Calculated properties

- strontium ruthenium niobium oxide (Sr<sub>2</sub>RuNbO<sub>6</sub>) in C2/m, -1.6% isotropic strain within the (001) plane: MACE-MPA-0 (machine-learned potential) volume 13 Å³ per atom
- MnP-type FeAs in Pnma, -3% biaxial strain in the (001) plane: PET-OMat-S (machine-learned potential) volume 13 Å³ per atom; vs experimental value: unstrained FeAs (Pnma): volume 13.81 Å³/atom (diffraction)
- magnesium zinc cadmium oxide (Mg<sub>4</sub>ZnCdO<sub>6</sub>) in Pm, -1% isotropic strain within the (001) plane: DFT-PBEsol volume 10 Å³ per atom
- scandium oxide in R-3c: DFT-PBEsol volume 12 Å³ per atom; vs experimental value: Sc2O3 (Ia-3): volume 11.96 Å³/atom (diffraction)